DFT results

[PBE+D3(BJ)] ordered GaTe0.5Se0.5 [P-3m1, trigonal], 2D sheet, 2 monolayers: electron affinity = 3.92 eV
[PW91] BPS4 [I-4, tetragonal]: calculated lowest direct band-gap energy E_dir = 2.623 eV; vs experiment: BPS4 (alloy, Ibam): band gap 3.3 eV (UV-vis-NIR spectroscopy)
[GGA-PBE] AgF4Y [R-3m, rhombohedral], neutral vacancy on the fluorine sublattice (1-fold site), 24-site supercell: calculated largest spacing between adjacent energy levels near the Fermi level = 1.981 eV, calculated HOMO-LUMO gap = 0.000 eV
[GGA-PBE] Ag2Al2Cu [Immm, orthorhombic], neutral antisite copper on the aluminum sublattice, 35-site supercell: average outward displacement of the defect's nearest neighbors = -0.032 Å, max. displacement of host atoms = 0.095 Å
[PBEsol+D3(BJ)] hcp Cd (0001), thickness t = 13.2 Å (remark: doubtful): average DOS within approximately ±0.2 eV of the Fermi level = 0.261 states/eV per atom
[GGA-PBEsol] C2ScTa [P63/mmc, hexagonal], neutral antisite tantalum on the scandium sublattice, 32-atom cell, chemical potentials of the pure elements: formation enthalpy = -0.50 eV
[HSEsol] ordered K0.5Na0.5I (11-20) [R-3m, rhombohedral], thickness t = 7.1 Å: calculated bandgap = 4.18 eV
[GGA-PBEsol] CuNiZn2 [Pmmm, orthorhombic]: bulk modulus B = 153 GPa
[SevenNet-l3i5 (machine-learned potential)] Al3As3In2P2 [R3m, rhombohedral] (remark: without LO-TO splitting): highest optical phonon frequency at Γ = 420 cm⁻¹
[MACE-MPA-0 (machine-learned potential)] NiRuSi4 (101) [P4/mmm, tetragonal], thickness t = 6.4 Å: surface formation energy = 1.12 J m-2
[revPBE] AsNi, slab model of the (11-20) surface, approx. thickness 7 Å, Co instead of the outermost Ni: WF = 4.85 eV
[GGA-PBEsol] 3C-SiC [F-43m], P substituting for C, 1 in 27 (remark: doubtful): net spin magnetic moment per cell = 0.191 Bohr magnetons, largest atomic spin magnetic moment = 0.001 Bohr magnetons